First-principles data

compound, symmetry, system, functional, remark, volume [Å3/atom], experiment
Nb5AlC2, P-6m2, -, PBEsol, -, 15, -
C7H9N, C2/c, at 3 GPa, HSE06+D3, -, 8, "C7H9N (C2/c) at ambient pressure: volume 9.41 Å³/atom (150 K, diffraction)"
Y2Au5P2, P4/mmm, -, r2SCAN, -, 19, -
CH4 (methane), I-43m, P = 1.5 GPa, r2SCAN+D3(BJ), doubtful: two programs disagree under rVV10, 8, -
Ti2Al2WRu3, P4mm, -, rMS-RPBEl, -, 14, -
ScPt5P, P4/mmm, -, PBEsol, -, 15, -
Sc5Co, C2/m, (001) plane strained biaxially by +1%, PET-OMat-S (machine-learned potential), -, 22, -
InAl7As7P, Cm, -, SevenNet-0 (machine-learned potential), -, 24, -
GdTe2 (gadolinium ditelluride), P4/nmm, -, PET-OMat-S (machine-learned potential), -, 30, -
S2As2O9, P21/c, P = 0.5 GPa, HSE06+D3(BJ), -, 13, S2As2O9 (P21/c) at ambient pressure: volume 14.13 Å³/atom (diffraction)
MgAg2SnSe4, I-42m, +0.75% biaxial strain in the (110) plane, PBEsol, -, 27, -
MgPd6Al, P4/mmm, -, HSE06, -, 15, -